Simulation summary

- PtSc<sub>6</sub>Se<sub>2</sub> (space group P-62m): PET-OMAD-S (machine-learned potential) polycrystalline shear modulus in the Voigt-Reuss-Hill approximation 38.88 GPa, modulus of elasticity (Hill average) 100.2 GPa, c<sub>11</sub> 124.3 GPa, c<sub>12</sub> 67.77 GPa, c<sub>13</sub> 56.68 GPa, c<sub>33</sub> 104.9 GPa
- Ge<sub>3</sub>Si (space group P3m1), +3% biaxial strain in the (0001) plane: SCAN strain energy 22.76 meV per atom, average in-plane stress (tensile positive) 5.174 GPa
- P<sub>2</sub>Pb<sub>3</sub>Se<sub>6</sub> (space group P-3), +2% uniaxial strain along [1-100], other dimensions held: DFT (PBEsol) electron effective mass m* 0.38 mₑ
- C8H12O4 (space group P-1): r2SCAN+D3(BJ) calculated bandgap energy 3.68 eV
- As<sub>4</sub>Hf<sub>2</sub>Pd<sub>4</sub>Ti (space group Pm): PET-OMAD-S (machine-learned potential) lowest zone-center optical phonon frequency (negative if imaginary) 75.24 cm^-1
- CaInRh (space group Pnma): hybrid DFT (HSE06) density of states within about 0.4 eV of the Fermi energy 0.425 states/eV per atom
- Cu<sub>8</sub>Fe<sub>2</sub>Pt (space group C2/m): PET-OMat-S (machine-learned potential) polycrystalline shear modulus in the Voigt-Reuss-Hill approximation 51.16 GPa, modulus of elasticity (Hill average) 138.0 GPa, ν<sub>VRH</sub> 0.349, longitudinal acoustic velocity (polycrystalline average) 4.681 km/s, transverse sound velocity v<sub>t</sub> of the polycrystalline aggregate 2.256 km/s, Debye temperature derived from elastic moduli 327.6 K
- CdSb<sub>2</sub> (space group P-3m1): DFT (r2SCAN) transverse sound velocity v<sub>t</sub> of the polycrystalline aggregate 1.680 km/s, Debye temperature derived from elastic moduli 183.5 K
- Fe<sub>2</sub>Ga<sub>3</sub> (space group P-3m1): DFT (r2SCAN) lowest zone-center optical phonon frequency (negative if imaginary) 84.87 cm^-1
- Ge<sub>2</sub>Ni<sub>3</sub>Pt (space group P4mm): PET-OMat-S (machine-learned potential) (remark: without LO-TO splitting) highest-frequency Γ mode without LO–TO splitting 299 cm^-1
- Pt<sub>3</sub>V<sub>2</sub>Zn (space group P4/mmm): rev-vdW-DF2 ΔH<sub>f</sub> -0.57 eV per atom
- Sr3Sb2O8 (space group R-3m), -2% biaxial strain in the (0001) plane: DFT (r2SCAN) (remark: doubtful) directionally averaged hole effective mass (harmonic mean) 2.120 mₑ
- antiperovskite InNSc<sub>3</sub> (space group Pm-3m): WC calculated bandgap energy 0.00 eV
- Be<sub>5</sub>Cd<sub>3</sub>S<sub>4</sub>Se<sub>4</sub> (space group P3m1): DFT (r2SCAN) electron effective mass m* 0.30 mₑ
- skippenite (Bi2Se2Te) (space group R-3m): r2SCAN+D3(BJ) calculated smallest valence-to-conduction band gap at the same k-point 0.997 eV; vs experiment: Bi2Se2Te (alloy, R-3m): band gap = 0.25 eV (ARPES at 10-80 K)
- InSr (space group P6<sub>3</sub>/mmc): DFT (r2SCAN) mean atomic volume 41.8 Å³/atom
- GaIn₂AlP₃Sb (space group No. 6), -0.8% biaxial strain in the (001) plane: B3LYP calculated smallest valence-to-conduction band gap at the same k-point 1.516 eV
- Al<sub>3</sub>Hf<sub>2</sub>Zn<sub>3</sub> (space group Pmmm): hybrid DFT (HSE06) density of states within about 0.2 eV of the Fermi energy 0.217 states/eV per atom
- AgHgPS<sub>4</sub> (space group I-4): PET-MAD-S 1.6+D3(BJ) (machine-learned potential) c<sub>44</sub> 17.54 GPa, ν<sub>VRH</sub> 0.372, longitudinal acoustic velocity (polycrystalline average) 3.167 km/s, transverse sound velocity v<sub>t</sub> of the polycrystalline aggregate 1.430 km/s, Debye temperature derived from elastic moduli 166.8 K
- C<sub>2</sub>TiV<sub>2</sub> (space group R-3m): DFT (r2SCAN) ΔH<sub>f</sub> -0.78 eV per atom
- Pt3NiZn (space group Cmcm), spins alternating (001) planes: optPBE-vdW density of states within about 0.2 eV of the Fermi energy 0.982 states/eV per atom, largest on-site spin moment 0.486 Bohr magnetons
- spinel nickel germanate, at 2.5 GPa: DD-r2SCANH photon energy at which the absorption coefficient reaches 10 μm⁻¹ 4.325 eV, reflectance R at λ = 589 nm 11.66 %, real part of the complex refractive index at 589 nm 2.037, k at 589 nm 0.000, real part of the complex refractive index at 193 nm 2.622, k at 193 nm 0.471
- Mg3LaHf2 (space group P4/mmm): hybrid DFT (HSE06) (remark: doubtful: it relaxed to a cell whose proportions differ from the given one's by over 8%) ΔH<sub>f</sub> 0.15 eV per atom
- Li<sub>7</sub>O<sub>6</sub>Ta (space group R3), +1.5% shear strain between [11-20] and [1-100]: PET-MAD-S 1.6+D3(BJ) (machine-learned potential) strain energy 0.367 meV per atom, σ<sub>shear</sub> 0.871 GPa